## hexagonal lithium iodate, on the r2SCAN structure
PBEsol results
remark: on the structure from r²SCAN
optical permittivity ε_opt: 3.69
experiment: electronic permittivity = 3.06 (along c, measured optical dielectric tensor)

## rock salt sodium fluoride
SCAN results
remark: without LO-TO splitting
highest-frequency Γ mode without LO–TO splitting: 276 cm^-1
experiment: highest zone-centre phonon = 250.5 cm⁻¹

## rock-salt BaTe (Fm-3m)
vdW-DF2 results
cell volume per atom: 46.9 Å³/atom
experiment: volume = 42.62 Å³/atom (diffraction)

## delafossite copper indium oxide (R-3m, no. 166)
HSE06+D3 results
remark: the highest of several in any direction
LO(Γ) frequency: 744 cm^-1

## Ni3Sn4 (C2/m)
r2SCAN+D4 results
elastic modulus C33: 192 GPa
elastic modulus C44: 70.8 GPa
elastic modulus C66: 52.3 GPa

## rock salt calcium monoselenide
MS2 results
TO(Γ) frequency: 181 cm^-1
experiment: zone-centre TO phonon = 168 cm⁻¹

## B19 TiPt
rev-vdW-DF2 results
cell length a: 4.607 Å
b-axis length: 2.758 Å
lattice constant c: 4.849 Å
experiment: a = 4.59 Å (powder, X-ray diffraction, on the paper's own axes)

## Bi7O5F11 (C2, no. 5), on the r2SCAN structure
DD-r2SCANH with spin-orbit coupling results
theoretical direct gap Eg^dir: 5.83 eV
experiment: band gap = 4.05 eV (UV-vis diffuse reflectance)